Simulation summary

Compound & Symmetry & System & Method & Remark & Average volume per atom [Å^3/atom] & lab value \\
\hline
La10Ag8LiZn & I4/mmm & - & GGA-PBEsol & - & 26 & - \\
C10H4Br2N4S4 & P21/c, No. 14 & 1 GPa & rVV10 & - & 14 & C10H4Br2N4S4 (P21/c) at ambient pressure: volume = 15.41 Å³/atom (296 K, diffraction) \\
AgCa2LiCl6 & R3, No. 146 & 2 GPa & PET-OMat-S (machine-learned potential) & - & 24 & - \\
CuAgCs2Br6 & I4/mmm, No. 139 & - & GGA-PBEsol & - & 30 & - \\
ZnPd6Ta & P4/mmm, No. 123 & 9 GPa & r²SCAN+SOC & - & 14 & - \\
MoLu2O6 & I-42m, No. 121 & - & HSE06 & - & 14 & - \\
C6H2F4O2 & P21/c, No. 14 & +2% equibiaxial strain in (010) & r²SCAN+D3(BJ) & - & 11 & - \\
cubic Mn3Ga & Fm-3m & +1% biaxial strain in the (111) plane & MACE-MPA-0 (machine-learned potential) & - & 13 & - \\
CdHfO3 & I4/mcm & - & GGA-PBEsol & - & 13 & - \\
CrW2Se4Te2 & P3m1, No. 156 & 2 GPa & rev-vdW-DF2 & - & 21 & - \\
BiLuBa2O6 & R-3, No. 148 & - & SCAN & - & 15 & - \\
NiPdPtFe & P2/m, No. 10 & - & MACE-MPA-0 (machine-learned potential) & - & 14 & - \\
SiSb4Te7 & P-3m1 & -1.2% biaxial strain in the (0001) plane & r²SCAN+rVV10 & - & 31 & - \\
PdPt2IrSi4 & Pm, No. 6 & - & r²SCAN & - & 15 & - \\
SiO2 (silica) & P1, No. 1 & - & MACE-MPA-0+D3(BJ) (machine-learned potential) & - & 17 & volume = 14.74 Å³/atom (diffraction) \\
HgPbSi2P4 & I-4, No. 82 & - & PET-OMat-S (machine-learned potential) & doubtful: it relaxed to a cell whose proportions differ from the given one's by over 8% & 23 & - \\
post-perovskite magnesium metagermanate & - & +0.5% equibiaxial strain in (001) & r²SCAN & - & 9 & unstrained MgGeO3 (C2/c): volume = 10.88 Å³/atom (293 K, diffraction) \\
ZnAgAsO4 & I-4, No. 82 & - & GGA-PBEsol & - & 15 & - \\
Ga12Fe & Im-3, No. 204 & - & GGA-PBEsol & - & 16 & - \\
CaSnZn2O4 & Pmm2 & - & MACE-MPA-0 (machine-learned potential) & - & 17 & - \\
NiCo6Ge2Si2 & P3m1, No. 156 & - & r²SCAN & - & 12 & - \\
TaMo3C2N2 & R-3m, No. 166 & - & PET-OMat-S (machine-learned potential) & - & 11 & - \\
Au3I2ClBr6 & C2/m, No. 12 & - & GGA-PBEsol & - & 30 & - \\
Ruddlesden-Popper strontium orthostannate & I4/mmm, No. 139 & under uniaxial strain of -1% in the [110] direction & HSE06 & - & 15 & - \\
alpha-boron & R-3m, No. 166 & +1.6% equibiaxial strain in (11-20) & HSE06 & - & 7 & unstrained B (R-3m): volume = 7.32 Å³/atom (diffraction) \\
ordered In0.625Ga0.375Bi & C2/m, No. 12 & - & HSE12s & - & 29 & - \\
ordered Si0.2Ge0.8 & R-3m, No. 166 & -2% equibiaxial strain in (11-20) & MACE-MPA-0 (machine-learned potential) & - & 22 & - \\
SnPb6STe6 & R3m, No. 160 & - & PET-OMAD-S (machine-learned potential) & - & 32 & - \\
C2H6Cd & P21/c, No. 14 & - & rVV10 & - & 10 & volume = 11.16 Å³/atom (150 K, diffraction) \\
ZrHfCu4Se6 & Pm, No. 6 & - & r²SCAN+D3(BJ) & - & 21 & - \\
MoNb4 & R-3m, No. 166 & - & GGA-PBEsol & - & 17 & - \\
In4Rh2YLa & C2/m, No. 12 & 3 GPa & r²SCAN & - & 22 & - \\